At the r²SCAN level, hcp Mg (P63/mmc) shows a lattice constant a of 3.174 Å, a lattice constant c of 5.141 Å, a density of 1.799 g/cm³, a mean distance to the nearest neighbour of 3.157 Å, a shortest distance from Mg to its first shell of neighbours of 3.157 Å and a longest distance from Mg to its first shell of neighbours of 3.174 Å. When it is measured, a = 3.209, c = 5.211 Å (hcp, powder, 300 K, X-ray diffraction) and the density is 1.738 g/cm³ (at STP).
At the HSE level, YIn3Sc4N8 (Pm) (-0.8% biaxial strain in the (001) plane) shows a calculated band gap of 1.99 eV.
According to GLLB-SC, a two-dimensional crystal of Al2NCl (+3% biaxial strain in its plane) has a calculated smallest direct gap of 4.739 eV.
At the GGA-PBE level, Ga3Pt2 (P-3m1) (on the lattice of Pt2Al3) shows a density of states within about 0.2 eV of the Fermi level of 0.228 states/eV per atom.
At the GGA-PBEsol level, YScN2 (C2/m) (+0.8% uniaxial strain along [100]) shows a longest distance from Y to its first shell of neighbours of 2.423 Å and a mean transverse strain of -0.158 %.
At the rev-vdW-DF2 level, GeSc4Te7 (P-3m1) shows a lowest optical phonon at the zone centre (negative if imaginary) of 17.76 cm⁻¹.
According to PET-OMat-S (machine-learned potential), ordered Hf0.5Ti0.5N (P-3m1) has a bulk modulus of 232 GPa.
According to EAM (force field), Ni2Pt7Co3Fe2 (P4mm) has a lowest optical phonon at the zone centre (negative if imaginary) of 30.23 cm⁻¹.
According to GGA-PBEsol, TiNb2CN2 (P-3m1) has a volume of 10.3 Å³/atom.
According to GGA-PBE, GaAgO2 (P3m1) has a lowest optical phonon at the zone centre (negative if imaginary) of 18.18 cm⁻¹.
According to LDA, ReVS2Te2 (P-6m2) (at 1 GPa) has a spin polarisation near the Fermi level of -16.28 %.
At the PET-MAD-S 1.6 (machine-learned potential) level, RuSe2 (Pnnm) (on the lattice of FeSe2) shows a bulk modulus of 239 GPa.
According to GGA-PBE, Ti2LaKO6 (I-42m) (+1.6% biaxial strain in the (001) plane) has an energy relative to the unstrained cell of 5.415 meV/atom and a mean in-plane stress, positive in tension of 4.625 GPa.
According to PBE+D3(BJ), Mo2Se3Te (P3m1) (-1.5% uniaxial strain along [11-20], other dimensions held) has a mean distance to the nearest neighbour of 2.553 Å, a shortest distance from Te to its first shell of neighbours of 2.697 Å and a longest distance from Te to its first shell of neighbours of 2.705 Å.
At the PET-OMAD-S+D3(BJ) (machine-learned potential) level, In2GaSb2As (Imm2) shows a bulk modulus of 52 GPa.
At the MACE-MPA-0 (machine-learned potential) level, Ni4CoSi10 (C2/m) (+1% biaxial strain in the (001) plane) shows a volume of 13.4 Å³/atom.